Calculated properties

Formula  Space group  System  lab value  Method  Remark  Result
Hf<sub>2</sub>GaC  R-3m  -  -  r2SCAN+rVV10  -  V/N 16.0 Å³/atom
BaSr<sub>2</sub>CaO<sub>4</sub>  P4/mmm  -  -  r2SCAN+D3(BJ)-ATM  -  V/N 17.4 Å³/atom
Ir2InGe  P4/mmm  -  -  r2SCAN meta-GGA  -  V/N 15.6 Å³/atom
CaCu2Zn2B  P4/mmm  on the lattice of CaRu2Zn2B  -  AM05  -  mean density of states in a window of roughly ±0.2 eV centred on E<sub>F</sub> 0.268 states/eV per atom
Zr2AlC  C2/m  -  Zr2AlC (P63/mmc): density = 5.3 g/cm³ (theoretical density from lattice parameters)  r2SCAN meta-GGA  -  cell length a 5.745 Å; unit cell dimension b 3.316 Å; unit-cell parameter c 7.515 Å; crystallographic density D<sub>x</sub> 5.311 g/cm³; mean NN distance 2.483 Å; average distance from Al to its 12 nearest neighbors 3.180 Å
CdSn3TeSSe2  Amm2  -  -  SevenNet-0 (machine-learned potential)  without LO-TO splitting  highest Γ-point phonon frequency 160 cm-1
zinc silicon arsenide  R3m  -  -  CHGNet 0.3.0 (machine-learned potential)  -  V/N 22.5 Å³/atom
LaPd<sub>2</sub>Ga  P6<sub>3</sub>/mmc  -  -  DFT-LDA  -  V/N 19.4 Å³/atom
AuAs  Cmcm  -  -  r2SCAN meta-GGA  -  V/N 21.6 Å³/atom
Ti4N3  R-3m  -  -  PET-MAD-S 1.6 (machine-learned potential)  without LO-TO splitting  highest Γ-point phonon frequency 570 cm-1
β-tin(IV) nitride  -  -  Sn3N4 (γ, spinel, Fd-3m): band gap = 1.6 eV (direct, approximate)  HSE06 hybrid DFT  -  theoretical E<sub>gap</sub> 1.40 eV
YBiO<sub>4</sub>  C2/c  -  -  WC  -  theoretical min. direct gap 0.947 eV
CsMgZnBO3Br2  R3  -  -  HSE06 hybrid DFT  -  E<sub>f</sub> -2.16 eV/atom
fcc zirconium  -  -  Zr (Im-3m): volume = 23.72 Å³/atom (diffraction)  PET-OMAD-S (machine-learned potential)  -  V/N 22.2 Å³/atom
VNiAs  P-62m  -  -  MS2  doubtful: it includes the strain energy of another functional's geometry  E<sub>f</sub> -0.46 eV/atom
Na<sub>3</sub>CuCl<sub>4</sub>  I-42m  -  -  HSE06 hybrid DFT  -  conduction-band effective mass 0.44 m_e